Crystal; Symmetry; Case; Method; Remark; Result; experiment
TiMo3S6Te2; P3m1; in the ZrMo3S6Te2 lattice; BEEF-vdW; -; net magnetic moment 0.01 μB/atom; -
ordered W0.75Mo0.25Se2; P-6m2; in the W3MoS8 lattice; rVV10; without LO-TO splitting; highest zone-center phonon frequency 351 cm-1; -
Cd4ZnGa; P4/mmm; -; HSE06; -; density of states within about 0.2 eV of the Fermi level 0.295 states/eV per atom; -
ordered BeMg0.5Cd0.5Se2; I-4; -; HISS; without LO-TO splitting; highest zone-center phonon frequency 510 cm-1; -
NbVAu2; P4/mmm; -; HSE06; -; lowest optical phonon at the zone centre (negative if imaginary) 73.13 cm⁻¹; -
Pt4ZnCuAl2; Cmmm; -; LDA; -; computed band gap 0.00 eV; -
Rb2CdCl2Br2; I4/mmm; -; PBEsol; doubtful; hole mass (harmonic mean over directions) 1.802 m_e; -
ScHf3Ti2; Amm2; -; OFR2; -; "density of states within about 0.4 eV of the Fermi level 0.967 states/eV per atom; energy of mixing from ScTi5 and ScHf5 in the P-62m structure 28.34 meV/atom"; -
SrCu2SiS4; I-42m; +2.4% (001) biaxial strain; HSE06; -; "computed smallest direct gap 2.379 eV; energy relative to the unstrained cell 5.228 meV/atom; mean in-plane stress, positive in tension 1.832 GPa"; unstrained SrCu2SiS4 (P31): smallest direct gap 3.4 eV (powder, diffuse reflectance)
CsRb2K3TeS2Se3; P1; -; LDA; -; mean electron effective mass 0.39 m_e; -
Sc6Bi2PS3; C2/m; -; PBEsol; -; formation energy -1.44 eV/atom; -
MgHgTe2; Pmn21; -; HSE06; without LO-TO splitting; highest zone-center phonon frequency 231 cm-1; -
ordered Sn0.75Si0.25O2; P-4m2; at a pressure of 2.5 GPa; PET-MAD-S 1.6+D3(BJ) (machine-learned potential); -; volume 12.2 Å³/atom; -
ScZr4Al; Cmmm; -; HSE06; -; formation energy -0.14 eV/atom; -
Ba8Ni3Pt; R-3m; -; SevenNet-0 (machine-learned potential); -; energy of mixing from Ba2Pt and Ba2Ni in the R-3m structure 3.678 meV/atom; -
TaNb2; Cmcm; -; SG4; -; density of states within about 0.2 eV of the Fermi level 1.458 states/eV per atom; -
ScInS2; R-3m; -; MACE-MPA-0+D3(BJ) (machine-learned potential); -; "shear modulus (Hill average) 28.52 GPa; Young's modulus (Hill average) 71.32 GPa; elastic constant C11 93.80 GPa; elastic constant C12 22.06 GPa; elastic constant C13 23.20 GPa; elastic constant C33 104.2 GPa"; -
BaMn2Sb2; I4/mmm; -; HSE12s; "not the ground state; doubtful: it relaxed to a cell whose proportions differ from the given one's by over 8%"; volume 30.2 Å³/atom; -
CrB3; R-3m; -; PBEsol; without LO-TO splitting; highest zone-center phonon frequency 1006 cm-1; -
Na3Cd2Cl7; I4/mmm; -; PBEsol; doubtful; hole mass (harmonic mean over directions) 2.619 m_e; -
CsRbAuSb; P21/m; -; r2SCAN; -; lowest optical phonon at the zone centre (negative if imaginary) 24.98 cm⁻¹; -
indium orthovanadate-V; -; -; r2SCAN; -; "shortest distance from In to its first shell of neighbours 2.080 Å; longest distance from In to its first shell of neighbours 2.298 Å"; -
CaAl2Ge2O8; P-3; -; r2SCAN; -; volume 13.7 Å³/atom; -
AlBN2; R3m; -1.5% axial strain in the [0001] direction; PBEsol; -; "energy relative to the unstrained cell 3.855 meV/atom; uniaxial stress, positive in tension -9.992 GPa"; -
WIr2Rh; Cmcm; -; LDA; -; computed band gap 0.00 eV; -
NaKH2; R3m; -; PBEsol; without LO-TO splitting; highest zone-center phonon frequency 875 cm-1; -
spinel titanium disulphide; -; -0.75% (110) biaxial strain; PET-MAD-S 1.6+D3(BJ) (machine-learned potential); -; "energy relative to the unstrained cell 0.822 meV/atom; mean in-plane stress, positive in tension -0.956 GPa"; -
W5Nb3; Pm; -; HSEsol; -; density of states within about 0.2 eV of the Fermi level 0.699 states/eV per atom; -
Ta5Ag; P2/m; -; r2SCAN; -; volume 17.8 Å³/atom; -
Ca2MgNBi; P4/mmm; -; r2SCAN; -; elastic Debye temperature 384.1 K; -
Fe2Ga2S5; P-3m1; -1.2% axial strain in the [11-20] direction; HSE06; not the ground state; largest spin moment on one atom 3.626 μB; -
L12 Mn3Ge; Pm-3m; +1.2% uniaxial strain along [001]; CHGNet 0.3.0 (machine-learned potential); without LO-TO splitting; highest zone-center phonon frequency 170 cm-1; -